Simulation summary

## Bi₁₀NbTiLa₆ (space group P3̄1m), under biaxial strain of -1% in the (0001) plane
DFT-PBEsol results
remark: doubtful
strain energy: 1.940 meV atom⁻¹

## AuPt₂Sr₆ (space group P3̄1m)
DFT-HSE06 results
density of states within about 0.2 eV of the Fermi energy: 0.424 states/eV per atom

## GaRuC (space group P2₁/m)
DFT-r2SCAN results
calculated band-gap energy: 0.0 eV

## C₆H₄ClNO (space group P2₁)
r²SCAN+D3(BJ) results
remark: doubtful
CBM effective mass: 4.08 m0

## stannite Cu2HgSiTe4 (space group I-42m), +1% uniaxial strain along [100]
PET-MAD-S 1.6 (machine-learned potential) results
mean atomic volume: 28 Å³ per atom

## Sn₄Ni₃Pt₂ (space group P3m1)
MACE-MPA-0 (machine-learned potential) results
bulk modulus B: 117 GPa

## CdTlSbS (space group R3m)
DFT-PBEsol results
bulk modulus B: 44 GPa

## HgAuHf₄C₂ (space group P6̄m2)
MACE-MPA-0 (machine-learned potential) results
GH: 66.13 GPa
Hill Young's modulus EH: 171.7 GPa
elastic stiffness constant C11: 236.0 GPa
elastic stiffness constant C12: 94.11 GPa
elastic stiffness constant C13: 94.90 GPa
elastic stiffness constant C33: 238.6 GPa

## α-AgGaO2 (space group R-3m)
DFT-r2SCAN results
calculated band-gap energy: 1.1 eV
measured: band gap = 2.5 eV (3-layer polytype, powder, diffuse reflectance)

## CuFeAg₂P₂O₈ (space group P4̄), [001] axis strained uniaxially by +3%
DFT-HSE06 results
remark: doubtful: it relaxed to a cell whose proportions differ from the given one's by over 8%
mean atomic volume: 14 Å³ per atom

## Zr₄HfN₄ (space group I4/m)
DFT-r2SCAN results
mean atomic volume: 13 Å³ per atom

## Al₃In₅N₄As₄ (space group R3m)
MS-B86bl results
remark: doubtful: it includes the strain energy of another functional's geometry
formation energy: 0.0 eV/atom